Computed values

When MoSSe [P-6m2] ([0001] axis strained uniaxially by +0.5%) is calculated with SevenNet-l3i5+D3(BJ) (machine-learned potential) (remark: without LO-TO splitting), the highest optical phonon frequency at Γ is 462 cm^-1. Experiment gives MoSSe (P3m1) a highest zone-centre phonon of 442 cm⁻¹ (film, 1 layer, 10 K, Raman).

When magnesium zirconium oxide (MgZrO3) [R3c] is calculated with SevenNet-0 (machine-learned potential), the formation enthalpy is -3.1 eV per atom.

We ran r²SCAN on rock-salt SrSe [Fm-3m] and found that its crystal density is 4.481 g/cm^3, its average nearest-neighbour interatomic distance is 3.137 Å, its unit-cell parameter a is 6.274 Å and its ⟨d⟩ from the Sr site to its 6 NNs is 3.137 Å. Measurements on it find a density of 4.54 g/cm³ and a = 6.23 Å (cF8).

When a nanosheet of ordered W0.5Mo0.5STe (isotropic in-plane strain of +2%) is calculated with r²SCAN, the strain energy is 9.962 meV atom⁻¹ and the average in-plane stress (tensile positive) is 2.442 N/m.

When ordered Ge0.5Si0.5O2 [Cmmm] ([100] axis strained uniaxially by +2%) is calculated with GGA-PBEsol, the hole effective mass mh* harmonically averaged over directions is 1.298 m0, the strain energy is 4.815 meV atom⁻¹ and the uniaxial normal stress (compression negative) is 8.998 GPa.

When BiFeS3 [R3m] is calculated with SevenNet-0 (machine-learned potential), the mean atomic volume is 19 A^3/atom.

We ran Stillinger-Weber (force field) on ordered Cd0.2Hg0.8S0.2Se0.8 [Imm2] (remark: without LO-TO splitting) and found that its highest optical phonon frequency at Γ is 349 cm^-1.

We ran MACE-MPA-0+D3(BJ) (machine-learned potential) on BaSiN2 [P3m1] (remark: without LO-TO splitting) and found that its highest optical phonon frequency at Γ is 998 cm^-1.

We ran PBE+D3(BJ) on gray selenium (Se) and found that its arithmetic mean of the Voigt and Reuss shear moduli is 19.02 GPa, its E_VRH is 46.41 GPa and its energy difference ΔE with respect to the P3121 phase is 0.00 meV atom⁻¹. When it is measured, the shear modulus is 9 GPa and the Young's modulus is 23.4 GPa (hexagonal, isotropic average from single-crystal elastic constants, ultrasonics).

We ran GGA-PBE on AgAsS [Pnma] (at the lattice parameters of CuAsS) and found that its average nearest-neighbour interatomic distance is 2.313 Å and its ⟨d⟩ from the Ag site to its 4 NNs is 2.546 Å.

When ordered LiTa0.5Nb0.5O3 [R-3] is calculated with PBE+U (remark: doubtful), the hole effective mass mh* harmonically averaged over directions is 1.701 m0.

We ran GGA-PBEsol on Br2Cs2F4Zr [P4/mmm] ([001] axis strained uniaxially by +1%) (remark: doubtful) and found that its DOS at the Fermi level is 0.388 states/eV per atom.

We ran GGA-PBEsol on ordered Ga0.8Al0.2As [Imm2] (uniaxial [100] strain of -2.25%, laterally clamped) and found that its electron band mass is 0.05 m0.

We ran GW (G₀W₀@PBE) on SiSnO4 [P-4m2] and found that its theoretical min. direct gap is 3.277 eV.

When the Mo-Ru compound MoRu [P-6m2] (+1.6% equibiaxial strain in (0001)) is calculated with GGA-PBEsol, the strain perpendicular to the (0001) plane is -1.056 %.

We ran r²SCAN on B2 CoSi and found that its average DOS within approximately ±0.2 eV of the Fermi level is 0.283 states/eV per atom, its mean carrier speed at the Fermi energy is 4.441 10⁵ m/s, its near-EF spin polarization is -33.16 % and its maximum local spin moment is 1.001 μB.

We ran PBE+D3(BJ) on ordered W0.5Mo0.5S1.5Se0.5 [P3m1] (under an applied pressure of 2 GPa) and found that its mean atomic volume is 17 A^3/atom.

We ran DFT-LDA on chromium molybdenum nitride (CrMoN2) [Pmm2] (remark: doubtful: it includes the strain energy of another functional's geometry) and found that its formation enthalpy is -1.0 eV per atom.

We ran HSE06@PBE on anti-K2NiF4-type Ca4OSb2 (+1.6% equibiaxial strain in (001)) and found that its theoretical min. direct gap is 2.056 eV.

We ran GGA-PBEsol on hcp Cd [P63/mmc] and found that its crystal density is 8.851 g/cm^3, its average nearest-neighbour interatomic distance is 2.937 Å, its unit-cell parameter a is 2.937 Å, its c lattice constant is 5.647 Å and its ⟨d⟩ from the Cd site to its 12 NNs is 3.115 Å. Experimentally, Cd (P63/mmc) has a density of 8.64 g/cm³ (hcp, 293 K) and a = 2.97 Å (hcp).

We ran GGA-PBEsol on TaPF [Cmmm] and found that its mean atomic volume is 16 A^3/atom.

When barium manganese antimonide (BaMnSb2) [I4/mmm] (+2.4% (001) biaxial strain, out-of-plane dimension fixed) is calculated with MACE-MPA-0 (machine-learned potential) (remark: not the ground state), the strain energy is 9.241 meV atom⁻¹ and the average in-plane stress (σxx + σyy)/2 (tensile > 0) is 1.915 GPa.

We ran GGA-PBEsol on manganese arsenide (MnAs) [P63/mmc] and found that its net spin moment is 1.3 μ_B/atom. In experiments on it, the saturation moment per atom is 1.7 μB (NiAs type, 0 K).

When ordered Cd0.75Zn0.25S [Cm] ([100] axis strained uniaxially by +2.4%) is calculated with optB88-vdW, the hole effective mass mh* harmonically averaged over directions is 0.358 m0, the strain energy is 2.200 meV atom⁻¹ and the uniaxial normal stress (compression negative) is 1.272 GPa.